Simulation summary

At the RPBE level, the tin germanide SnGe (Fmmm) (under +0.75% shear between [010] and [100]) shows a DOS within ~0.2 eV of E_F of 0.399 states/eV per atom. According to PBE, the zinc iron silicide Zn2FeSi (Fm-3m) (lattice parameters set to Co2FeSi values) has a DOS within ~0.2 eV of E_F of 0.678 states/eV per atom, an average v_F of 3.638 10⁵ m/s, a spin polarization near the Fermi level of -25.81 %, a maximum site-projected spin moment of 0.913 μ_B, a ħω_p (directional average) of 4.862 eV and a mean ρ_0 × λ over crystal directions of 8.453 10⁻¹⁶ Ω m². At the optB88-vdW level, WSiC2 (P63mc) (-3% [11-20] uniaxial strain) shows a DOS within ~0.2 eV of E_F of 0.371 states/eV per atom. At the r2SCAN+rVV10 level, the Re-Ag-Zn compound Re2AgZn (P4/mmm) shows a DOS within ~0.2 eV of E_F of 0.718 states/eV per atom and an average v_F of 5.478 10⁵ m/s. According to PBE, Zr2InS3 (P-3m1) (+0.8% biaxial strain in the (10-10) plane) has a DOS within ~0.2 eV of E_F of 0.480 states/eV per atom, an energy difference ΔE with respect to the unstrained lattice of 0.651 meV per atom and a ⟨σ_∥⟩ (tension positive) of 0.615 GPa. According to PBE, rock-salt TiN (Fm-3m) (+3% biaxial strain in the (110) plane, other dimensions held) has a DOS within ~0.2 eV of E_F of 0.461 states/eV per atom, an average v_F of 6.513 10⁵ m/s, an energy difference ΔE with respect to the unstrained lattice of 33.90 meV per atom and a ⟨σ_∥⟩ (tension positive) of 17.49 GPa. At the PBE level, the potassium yttrium gallium antimonide KYGa2Sb2 (Pmm2) (3 GPa) shows a DOS within ~0.2 eV of E_F of 0.341 states/eV per atom. At the PBE level, a sheet of ScGeInTe4 shows a DOS within ~0.2 eV of E_F of 0.440 states/eV per atom. At the PBE level, alpha-CaGe2 ((0001) in-plane biaxial strain of +2%) shows a DOS within ~0.2 eV of E_F of 0.126 states/eV per atom, an energy difference ΔE with respect to the unstrained lattice of 6.268 meV per atom and a ⟨σ_∥⟩ (tension positive) of 2.016 GPa. According to PBE, LaPtZnGa (R3m) has a DOS within ~0.2 eV of E_F of 0.643 states/eV per atom and an average v_F of 3.944 10⁵ m/s. According to r2SCAN, L10 NiFe ((001) in-plane biaxial strain of -2%) has a DOS within ~0.2 eV of E_F of 0.527 states/eV per atom, an average v_F of 5.571 10⁵ m/s, a spin polarization near the Fermi level of -48.63 % and a maximum site-projected spin moment of 2.802 μ_B. When unstrained NiFe (alloy, Fm-3m) is measured, the ordered moment is 2.6 μB (for Fe, neutron diffuse scattering). According to PBEsol, Ti2PtCu (P4mm) has a DOS within ~0.2 eV of E_F of 0.647 states/eV per atom and an average v_F of 3.441 10⁵ m/s. At the PBE level, Pt3In3Sn2 (Pmm2) (-0.5% biaxial strain in the (100) plane) (remark: doubtful) shows a DOS within ~0.2 eV of E_F of 0.395 states/eV per atom. At the PW91 level, Al2CS (R-3m) (+1% [1-100] uniaxial strain) shows a DOS within ~0.2 eV of E_F of 0.033 states/eV per atom. At the r2SCAN level, Ti3MoN2 (Imm2) shows a DOS within ~0.2 eV of E_F of 0.668 states/eV per atom. At the PBE level, Zr3Cu4Ge2 (P-62m) shows a DOS within ~0.2 eV of E_F of 0.364 states/eV per atom. According to PBE, the tin lead germanide SnPb2Ge3 (I-4m2) has a DOS within ~0.2 eV of E_F of 0.129 states/eV per atom, a Hill shear modulus of 21.49 GPa, a Hill-averaged Young's modulus of 54.37 GPa, an elastic tensor component C11 of 71.09 GPa, an elastic tensor component C12 of 16.35 GPa and an elastic tensor component C13 of 28.60 GPa. At the PBE+rVV10L level, Ir4SiGe3 (Cm) (lattice parameters set to Co4SiGe3 values) shows a DOS within ~0.2 eV of E_F of 0.344 states/eV per atom. At the r2SCAN level, the Pt-Ag-Zn compound Pt2AgZn (Pmmm) ((100) in-plane biaxial strain of +2%) shows a DOS within ~0.2 eV of E_F of 0.334 states/eV per atom, an average v_F of 8.327 10⁵ m/s and a ⟨σ_∥⟩ (tension positive) of 4.657 GPa. According to r2SCAN, δ-VN has a DOS within ~0.2 eV of E_F of 0.816 states/eV per atom and an average v_F of 4.413 10⁵ m/s. According to r2SCAN, a sheet of Ga2SeTe2 (on the lattice of Sb2SeTe2) has a DOS within ~0.2 eV of E_F of 0.551 states/eV per atom. According to PW91, the Mn-Pt-Ni compound Mn2PtNi5 (Cmmm) has a DOS within ~0.2 eV of E_F of 0.898 states/eV per atom, a spin polarization near the Fermi level of 5.46 % and a maximum site-projected spin moment of 3.331 μ_B. At the PBE level, GaIn2BAs4 (Cm) (4 GPa) shows a DOS within ~0.2 eV of E_F of 0.082 states/eV per atom. At the PBEsol level, the manganese arsenide MnAs (P63/mmc) (initial structure: P63/mmc) shows a DOS within ~0.2 eV of E_F of 0.711 states/eV per atom, an average v_F of 3.598 10⁵ m/s, a spin polarization near the Fermi level of -13.44 %, a maximum site-projected spin moment of 2.464 μ_B and an energy difference ΔE with respect to the Pnma phase of 96.04 meV per atom. Experiment gives MnAs (P63/mmc) an ordered moment of 3.4 μB (NiAs type, for Mn).